- Fe3Rh5 [P4/mmm]: PET-OMat-S (machine-learned potential) incompressibility 78 GPa
- TiVSnS6 [R3]: rev-vdW-DF2 density of states N(E) averaged over approximately E_F ± 0.2 eV 0.292 states/eV per atom
- LaFeGe3 [I4mm]: r2SCAN+rVV10 volume 18.6 Å3/atom; vs measured: volume = 19.01 Å³/atom (295 K, diffraction)
- LiNbO3-type ZnTiO3 [R3c], +3.6% [0001] uniaxial strain, lateral dimensions fixed: HSE06 calculated E_g (direct) 4.729 eV, strain energy per atom 9.663 meV/atom, σ (uniaxial, tension positive) 8.753 GPa; vs measured: unstrained ZnTiO3 (R-3): band gap = 3.06 eV
- TiO2 [P63/mmc]: optB88-vdW CBM effective mass 1.00 m₀; vs measured: TiO2 (anatase, I41/amd): electron mass = 1 m_e (single crystal)
- Ru3CoPtNi [P4mm], lattice fixed to that of Fe3CoPtNi: LDA density of states N(E) averaged over approximately E_F ± 0.2 eV 1.266 states/eV per atom, spin polarization around the Fermi energy -6.66 %, highest spin magnetic moment among all atomic sites 0.836 Bohr magnetons
- KIBr2 [P63/mmc]: HSE06 calculated E_g (direct) 2.881 eV
- LaZnSb [P63/mmc]: PET-MAD-S 1.6 (machine-learned potential) (remark: doubtful: it relaxed to a cell whose proportions differ from the given one's by over 8%; without LO-TO splitting) highest phonon wavenumber at q = 0 (without LO–TO splitting) 162 cm^-1